Computed values

* cubic Na3In5F12 (Im-3): r²SCAN+rVV10 cell volume per atom 15.4 A^3/atom
* monoclinic TbBiV2W2O12 (Pc): r²SCAN+U cell volume per atom 12.0 A^3/atom
* tetragonal Ba2MnTaO6 (I4/mmm): r²SCAN+U cell volume per atom 13.5 A^3/atom
* orthorhombic GeS (Pnma): r²SCAN+D4 cell volume per atom 21.8 A^3/atom [observed: volume 20.48 Å³/atom (diffraction)]
* hexagonal ScTa3S6 (P6_3/mcm): HSE06 cell volume per atom 18.6 A^3/atom
* hexagonal NaAgZn4Sc2O8 (P6_3/mmc): r2SCAN cell volume per atom 12.3 A^3/atom
* trigonal Mg3InB5 (P-3m1): r2SCAN cell volume per atom 11.8 A^3/atom
* triclinic Ca4CoHf5Ti5TaO28 (P1): r²SCAN+rVV10 cell volume per atom 11.7 A^3/atom
* Fe23O25 (P-1): r²SCAN+U cell volume per atom 10.3 A^3/atom
* trigonal TiSnSi2Se6 (P-31c): r²SCAN+rVV10 cell volume per atom 24.8 A^3/atom
* cubic La3Au3Sb4 (I-43d): r²SCAN+rVV10 cell volume per atom 26.2 A^3/atom
* rhombohedral La4PtCTe2 (R-3m): r2SCAN cell volume per atom 29.1 A^3/atom
* weberite-type Ag2Te2O7: r2SCAN cell volume per atom 12.8 A^3/atom
* ZrSn2Se4 (Pbam): r²SCAN+rVV10 cell volume per atom 28.5 A^3/atom
* In3S4 (Cmmm): r2SCAN cell volume per atom 22.7 A^3/atom [observed: In3S4 (Fd-3m): volume 22.02 Å³/atom (diffraction)]
* tetragonal BaRu4O8 (I4/m): r2SCAN cell volume per atom 11.6 A^3/atom